Simulation summary

cubic MoSeBr (space group F-43m) was studied in r2SCAN+rVV10, where its E_form equals -0.8 eV atom⁻¹.

Within r2SCAN+U, monoclinic ordered Hf0.5Ti0.5O2 (space group P2/c) is found to have an E_form of -3.6 eV atom⁻¹. When HfTiO4 (orthorhombic alpha-PbO2 type, disordered, Pbcn) is measured, the formation enthalpy is -2034 kJ/mol (powder, 298 K, oxide-melt solution calorimetry with tabulated oxide enthalpies).

Within DFT-r2SCAN, tetragonal lead(IV) oxide (space group I41/amd) is found to have an E_form of -0.9 eV atom⁻¹. Experimentally, PbO2 (β, P42/mnm) has a formation enthalpy of -0.9557 eV/atom (298 K).

monoclinic Al39AsP40 (space group Cm) was studied in DFT-r2SCAN, where its E_form equals -0.7 eV atom⁻¹.

Within DFT-r2SCAN, tetragonal OsRh2Pt (space group I4/mmm) is found to have an E_form of 0.0 eV atom⁻¹.

GaZrAsO6 (space group P312) was studied in DFT-HSE06, where its E_form equals -2.2 eV atom⁻¹.

tetragonal Ca4MgS5 (space group I4/m) was studied in DFT-r2SCAN, where its E_form equals -2.3 eV atom⁻¹.

Within DFT-HSE06, trigonal Li6TeS2 (space group P3112) is found to have an E_form of -1.3 eV atom⁻¹.

cubic Cu3HgSe4 (space group P-43m) was studied in DFT-r2SCAN, where its E_form equals -0.2 eV atom⁻¹.

Ca7MnTaW7O32 (space group P1) was studied in r2SCAN+U+rVV10, where its E_form equals -2.8 eV atom⁻¹.

tetragonal Zr2NbGe2 (space group P4/mbm) was studied in DFT-r2SCAN, where its E_form equals -0.8 eV atom⁻¹.

tetragonal Mg8Cd8Zn15SnTe32 (space group P-4) was studied in HSEsol, where its E_form equals -0.6 eV atom⁻¹.

Within DFT-HSE06, orthorhombic Zn2PtO4 (space group Cmm2) is found to have an E_form of -1.1 eV atom⁻¹.

hexagonal HfCo2 (space group P63/mmc) was studied in DFT-r2SCAN, where its E_form equals -0.3 eV atom⁻¹. Experimentally, HfCo2 (Fd-3m) has a formation enthalpy of -118.2 kJ/mol, or -0.4084 eV/atom (298 K, direct synthesis calorimetry).

tetragonal Sc2Os (space group I4/mcm) was studied in DFT-r2SCAN, where its E_form equals -0.4 eV atom⁻¹.

triclinic Bi8In3IrTa3SbO28 (space group P1) was studied in DFT-HSE06, where its E_form equals -1.7 eV atom⁻¹.